First-principles data

Experimentally, Si3P4 (P-43m) has a highest zone-centre phonon of 494 cm⁻¹ (nanostructure, infrared absorption).
Task: estimate the PET-OMat-S (machine-learned potential) result for Si₃P₄ [P6₃/m] (remark: without LO-TO splitting).
Answer: ω_max(Γ) 520 cm⁻¹

Experiment gives As2O3 (P21/c) a highest zone-centre phonon of 814 cm⁻¹ (Raman).
Task: estimate the r2SCAN result for As2O3 [P31c] (remark: without LO-TO splitting).
Answer: ω_max(Γ) 778 cm⁻¹

Task: estimate the SevenNet-l3i5 (machine-learned potential) result for RuHf₂ [P-3m1] (remark: without LO-TO splitting).
Answer: ω_max(Γ) 146 cm⁻¹

Q: What does PBEsol give for MoLiRb₂F₆ [Fm-3m] (with the lattice vectors of K₂LiMoF₆) (remark: without LO-TO splitting)?
A: The ω_max(Γ) is 544 cm⁻¹.

Q: What does HSE06 give for Pt₂MgSi [I4/mmm] (remark: without LO-TO splitting)?
A: The ω_max(Γ) is 334 cm⁻¹.

Task: estimate the r2SCAN+D3(BJ) result for Zn₂SiGeSe₆ [R3] (under uniaxial strain of -1.5% in the [0001] direction) (remark: without LO-TO splitting).
Answer: ω_max(Γ) 360 cm⁻¹

Q: What does Stillinger-Weber (force field) give for Zn6HgS6Se [R3m] (remark: without LO-TO splitting)?
A: The ω_max(Γ) is 464 cm⁻¹.

Task: estimate the PBEsol result for CsNaSeF6 [P312] (remark: without LO-TO splitting).
Answer: ω_max(Γ) 518 cm⁻¹

Q: What does HSE06 give for Li₂RbF₃ [Immm] (remark: without LO-TO splitting)?
A: The ω_max(Γ) is 457 cm⁻¹.

Q: What does PBEsol give for Al₂In₃P₂Sb₃ [R3m] (under uniaxial strain of +3% in the [1-100] direction, other dimensions fixed) (remark: without LO-TO splitting)?
A: The ω_max(Γ) is 397 cm⁻¹.

Task: estimate the PET-MAD-S 1.6 (machine-learned potential) result for IrS₂ [P4₂/mnm] (remark: without LO-TO splitting).
Answer: ω_max(Γ) 489 cm⁻¹

Task: estimate the PET-OMat-S (machine-learned potential) result for Zn₃CdSe₂Te₂ [R3m] (under uniaxial strain of +2.25% in the [11-20] direction, other dimensions fixed) (remark: without LO-TO splitting).
Answer: ω_max(Γ) 207 cm⁻¹

Q: What does PBEsol give for Zn₂V₂C [R-3m] (remark: without LO-TO splitting)?
A: The ω_max(Γ) is 747 cm⁻¹.

Q: What does r2SCAN give for W₂HfSi₂C₅ [R3m] (remark: without LO-TO splitting)?
A: The ω_max(Γ) is 839 cm⁻¹.

Task: estimate the HSE06 result for Ag₃AsS₄ [I-42m] (remark: without LO-TO splitting).
Answer: ω_max(Γ) 386 cm⁻¹

Task: estimate the PBEsol result for Zn₃Hg₂Se₄Te [R3m] (-0.5% biaxial strain parallel to (0001)) (remark: without LO-TO splitting).
Answer: ω_max(Γ) 226 cm⁻¹

Task: estimate the r2SCAN result for Zn₃Rh₂La [P6/mmm] (under uniaxial strain of -1% in the [1-100] direction) (remark: without LO-TO splitting).
Answer: ω_max(Γ) 239 cm⁻¹

Q: What does PBEsol give for TaZr₂SiC₄ [P3m1] (-1.5% biaxial strain parallel to (11-20)) (remark: without LO-TO splitting)?
A: The ω_max(Γ) is 767 cm⁻¹.

Q: What does PBEsol give for Al₂Co₃V [P4/mmm] (remark: without LO-TO splitting)?
A: The ω_max(Γ) is 372 cm⁻¹.

Q: What does HSE06 give for Ag4Au2TaNbS8 [P-4m2] (-1% biaxial strain in the (001) plane) (remark: without LO-TO splitting)?
A: The ω_max(Γ) is 406 cm⁻¹.

Task: estimate the r2SCAN result for CdBaAsH [P4/nmm] (with the lattice vectors of BaMgAsH) (remark: without LO-TO splitting).
Answer: ω_max(Γ) 809 cm⁻¹

Q: What does HSE06 give for AsCu₃ [Pm-3m] (at 3 gigapascals) (remark: without LO-TO splitting)?
A: The ω_max(Γ) is 202 cm⁻¹.

Q: What does MACE-MPA-0+D3(BJ) (machine-learned potential) give for Ca4Bi6O13 [Amm2] (at 5 GPa) (remark: without LO-TO splitting)?
A: The ω_max(Γ) is 695 cm⁻¹.

Q: What does PET-OMAD-S (machine-learned potential) give for Ga₂In₅N₃As₄ [R3m] (remark: without LO-TO splitting)?
A: The ω_max(Γ) is 556 cm⁻¹.

Q: What does r2SCAN give for CuAcOTe [P4/nmm] (-1% biaxial strain parallel to (001)) (remark: without LO-TO splitting)?
A: The ω_max(Γ) is 410 cm⁻¹.

Task: estimate the EAM (force field) result for Mo₅W [Cmmm] (remark: without LO-TO splitting).
Answer: ω_max(Γ) 282 cm⁻¹

Q: What does BEEF-vdW give for AgCsTe [P4/nmm] (remark: without LO-TO splitting)?
A: The ω_max(Γ) is 90 cm⁻¹.

Task: estimate the MACE-MPA-0 (machine-learned potential) result for SnY₆GeC₂ [Fm-3m] (remark: without LO-TO splitting).
Answer: ω_max(Γ) 466 cm⁻¹

Task: estimate the rVV10 result for AgAuN4Te2 [P-1] (+0.75% uniaxial strain along [010]) (remark: without LO-TO splitting).
Answer: ω_max(Γ) 2295 cm⁻¹

Task: estimate the PBEsol result for Cs3Ag2Cl2Br3 [I4/mmm] (+2% uniaxial strain along [110], other dimensions held) (remark: without LO-TO splitting).
Answer: ω_max(Γ) 192 cm⁻¹

Q: What does r2SCAN+rVV10 give for tetradymite (Bi₂Te₂S) [R-3m] (under uniaxial strain of -2% in the [11-20] direction) (remark: without LO-TO splitting)?
A: The ω_max(Γ) is 206 cm⁻¹.

Q: What does MACE-MPA-0 (machine-learned potential) give for Ga₃SbN₃As [P3m1] (remark: without LO-TO splitting)?
A: The ω_max(Γ) is 619 cm⁻¹.